First-principles data

CH4N2S (P21212), at 0.5 GPa; r2SCAN+D3(BJ); lattice constant b 7.743 Å; lattice constant c 5.450 Å; density 1.549 g/cm³; mean distance to the nearest neighbour 1.140 Å; mean distance from the S site to its first shell of neighbours 1.698 Å
CO2 (Pnma), at 2 GPa; HSE06+D3; lattice constant b 4.986 Å; lattice constant c 3.570 Å; density 1.882 g/cm³; mean distance to the nearest neighbour 1.161 Å; shortest distance from O to its first shell of neighbours 1.161 Å; longest distance from O to its first shell of neighbours 1.161 Å [measured: CO2 (solid, Pa-3) at ambient pressure: density = 1.56 g/cm³ (solid)]
C20H10N2 (P-1); r2SCAN+D3(BJ); lattice constant b 12.67 Å; lattice constant c 13.40 Å; density 1.454 g/cm³; mean distance to the nearest neighbour 1.171 Å; shortest distance from H to its first shell of neighbours 1.081 Å; longest distance from H to its first shell of neighbours 1.084 Å [measured: a = 3.79, b = 12.861, c = 13.503 Å (100 K, X-ray diffraction, on the paper's own axes)]
CuAuPtSc (Pmmm), +2.25% biaxial strain in the (001) plane; DFT-r2SCAN; lattice constant b 4.039 Å; density 12.86 g/cm³; mean distance to the nearest neighbour 2.829 Å; shortest distance from Cu to its first shell of neighbours 2.829 Å; longest distance from Cu to its first shell of neighbours 2.848 Å; strain normal to the (001) plane -3.175 %
HgBr2 (Cmc21); r2SCAN+D3(BJ); lattice constant b 6.875 Å; lattice constant c 12.52 Å; density 6.190 g/cm³ [measured: a = 4.628, b = 6.802, c = 12.476 Å (diffraction, on the paper's own axes), density = 6.109 g/cm³ (rhombic, 298 K)]
Y2Pd2Co (Immm), at 15 GPa; DFT-PBEsol (remark: doubtful); lattice constant b 5.199 Å
C2H7NS (Cc); HSE06+D3 (remark: doubtful: two programs disagree under rVV10); lattice constant b 9.256 Å [measured: a = 5.187, b = 9.311, c = 8.847 Å (193 K, X-ray diffraction, on the paper's own axes)]
Cu3BaO4 (Cmmm), -2.25% uniaxial strain along [100]; DFT-r2SCAN (remark: doubtful: the cells may be in different spin or electronic states, so their differences needn't come from the stated change); lattice constant b 11.10 Å; lattice constant c 3.981 Å; density 5.464 g/cm³; mean distance to the nearest neighbour 2.022 Å; shortest distance from Cu to its first shell of neighbours 1.903 Å; longest distance from Cu to its first shell of neighbours 1.951 Å [measured: Cu3BaO4 (Cmmm): a = 5.54, b = 10.97, c = 3.94 Å (diffraction, on the paper's own axes)]
HgAgSbSe2 (P21/m); DFT-PBEsol; lattice constant b 5.547 Å; density 7.143 g/cm³; mean distance to the nearest neighbour 2.665 Å; β of the conventional cell 108.9 °
C10H8BrN3O2 (P21/m); r2SCAN+D3(BJ) (remark: doubtful); lattice constant b 6.729 Å
Cs2GeF2Br2Cl2 (Fmmm); DFT-HSE06; lattice constant b 10.45 Å; lattice constant c 10.71 Å; density 3.549 g/cm³; mean distance to the nearest neighbour 2.476 Å
C5H12N2S (P21/c), at 1 GPa; r2SCAN+D3(BJ); lattice constant b 9.558 Å; lattice constant c 7.797 Å; density 1.353 g/cm³; mean distance to the nearest neighbour 1.119 Å; shortest distance from N to its first shell of neighbours 1.022 Å; longest distance from N to its first shell of neighbours 1.022 Å
C26H12F2N2O4 (P21/c), at 2 GPa; HSE06+D3; lattice constant b 8.469 Å; lattice constant c 6.611 Å; density 1.786 g/cm³; mean distance to the nearest neighbour 1.193 Å; shortest distance from H to its first shell of neighbours 1.079 Å; longest distance from H to its first shell of neighbours 1.082 Å [measured: C26H12F2N2O4 (P21/c): a = 16.538, b = 8.393, c = 7.205 Å (single crystal, 295 K, single-crystal X-ray diffraction, on the paper's own axes)]
V2O5 (P-1); rVV10; lattice constant b 6.621 Å; density 3.274 g/cm³; mean distance to the nearest neighbour 1.686 Å [measured: V2O5 (Pmmn): density = 3.35 g/cm³ (298 K)]